Simulation summary

Zr$_8$C$_4$O [P$\bar{4}$m2, tetragonal], +1.5% equibiaxial strain in (001), other strain components zero | r²SCAN-L | electronic DOS in a window of about ±0.4 eV centered on the Fermi energy: 0.536 states/eV per atom
C$_{22}$Cl$_{14}$ [C2/m, monoclinic] | r²SCAN+D3(BJ) | density: 1.972 g/cm^3 | mean nearest-neighbor separation: 1.496 angstrom | lattice constant a: 8.825 angstrom | b: 8.810 angstrom | lattice parameter c: 16.48 angstrom | lattice parameter β (conventional cell): 92.06 deg
BaPd$_3$Ge [I4mm, tetragonal] | PET-MAD-S 1.6 (machine-learned potential) (remark: without LO-TO splitting) | highest-frequency Γ mode without LO–TO splitting: 228 cm⁻¹
NaGeBi [P6$_3$mc, hexagonal] | PBEsol | ΔE$_f$: -0.09 eV atom⁻¹
Au$_2$ZnSnS$_4$ [P$\bar{4}$2c, tetragonal] | PBEsol | average volume per atom: 22.1 Å3/atom
La2Mo2Al2C [C2/m] | r2SCAN | avg. 1NN shell distance (Mo site): 2.084 angstrom
Ba$_2$Ag$_2$ZnO$_2$S$_2$ [I4/mmm, tetragonal] | PBEsol | average volume per atom: 18.2 Å3/atom
AgSn [Pm$\bar{3}$m, cubic] | PBEsol | electronic DOS in a window of about ±0.2 eV centered on the Fermi energy: 0.356 states/eV per atom | mean carrier speed at the Fermi energy: 12.12 10⁵ m/s
HfFeNiSi$_2$ [Cccm, orthorhombic] | SevenNet-l3i5 (machine-learned potential) | average volume per atom: 13.7 Å3/atom
ordered Cu$_2$Si$_{0.5}$Ge$_{0.5}$Te$_3$ [Cm, monoclinic], biaxial ε$_∥$ = -1.6%, (100) plane | r2SCAN | electronic DOS in a window of about ±0.4 eV centered on the Fermi energy: 0.206 states/eV per atom | strain energy per atom: 4.888 meV/atom | average in-plane stress (σ$_{xx}$ + σ$_{yy}$)/2 (tensile > 0): -1.921 GPa
Ti$_5$Ta [P$\bar{6}$2m, hexagonal] | EAM (force field) (remark: without LO-TO splitting) | highest-frequency Γ mode without LO–TO splitting: 278 cm⁻¹
Cu$_5$Ir [Cmmm, orthorhombic] | N12 | electronic DOS in a window of about ±0.2 eV centered on the Fermi energy: 0.468 states/eV per atom
ZrNiGe [P4/nmm] | r2SCAN | average volume per atom: 15.8 Å3/atom
ordered CuInSe$_{1.75}$S$_{0.25}$ [Imm2, orthorhombic], under uniaxial strain of -3.6% in the [010] direction, other dimensions fixed | PET-OMAD-S (machine-learned potential) | strain energy per atom: 9.935 meV/atom | uniaxial normal stress (compression negative): -3.801 GPa
Ti$_7$Ru [I4/mmm, tetragonal] | PBEsol | electronic DOS in a window of about ±0.2 eV centered on the Fermi energy: 1.706 states/eV per atom
beta-BBO (BBO), +1% [0001] uniaxial strain | PBEsol | lowest optical phonon frequency at Γ (imaginary shown as negative): 50.31 cm⁻¹ | mean high-frequency relative permittivity: 2.862 | polarization-averaged long-wavelength refractive index: 1.692 | Δn (n$_e$ − n$_o$): -0.135; vs expt.: unstrained BaB2O4 (R3c): refractive index = 1.67 (single crystal); unstrained BaB2O4 (β, R3c): size of the birefringence = 0.12 (single crystal, at 532 nm)
NaBaCdSb [F-43m] | PBEsol | average volume per atom: 31.3 Å3/atom
MgTaCo2 [Fm-3m], on the lattice of MgZrCo2 | PBEsol | net spin moment: 0.25 μB/atom
magnesium metasilicate post-perovskite | PBEsol | average volume per atom: 8.2 Å3/atom; vs expt.: MgSiO3 (Pbca): volume = 10.40 Å³/atom (diffraction)
HfZr2PdNi3Sb4 [Pm] | LDA | theoretical electronic band gap: 0.00 eV
NiPd$_2$Fe [P4/mmm, tetragonal], +2% equibiaxial strain in (001), other strain components zero | LDA | theoretical electronic band gap: 0.00 eV
cubic K2SnCl6 [Fm-3m] | LAK | theoretical electronic band gap: 3.15 eV
ordered Ti$_2$PdSi$_{1.5}$Ge$_{0.5}$ [Amm2, orthorhombic] | PBEsol | average volume per atom: 14.7 Å3/atom
Cd2SnGeP4 [P1] | HSEsol (remark: doubtful: it includes the strain energy of another functional's geometry) | energy relative to the I$\bar{4}$ ordering: 59.51 meV/atom
Mn$_2$FeCo$_4$Ni$_5$ [Pmm2, orthorhombic] | PBEsol | average volume per atom: 10.5 Å3/atom
Pt$_2$PbSn [Fdd2, orthorhombic] | SOGGA | average volume per atom: 20.7 Å3/atom
Sc2VPO8 [I-4m2], at 3 GPa | HSE06 | theoretical E$_g$ (direct): 4.556 eV | harmonic mean of the directional hole effective masses: 5.303 m0; vs expt.: ScV0.5P0.5O4 (alloy, I41/amd) at ambient pressure: band gap = 3.46 eV (295 K, diffuse reflectance)
Rh$_3$Ru$_5$ [I$\bar{4}$m2, tetragonal] | BEEF-vdW | average volume per atom: 14.0 Å3/atom
C4H10N2O2 [Pnma], +1.6% biaxial strain in the (100) plane | PBEsol+D3(BJ) | effective mass of electrons: 2.34 m0
TaNb$_6$ [I4/mmm, tetragonal], biaxial ε$_∥$ = +1.6%, (001) plane | r2SCAN (remark: doubtful) | strain energy per atom: 5.878 meV/atom
Au$_4$CuSn$_4$ [I$\bar{4}$2m, tetragonal] | PBEsol | electronic DOS in a window of about ±0.2 eV centered on the Fermi energy: 0.437 states/eV per atom
NpAsTe [P4/nmm] | r2SCAN | average volume per atom: 25.7 Å3/atom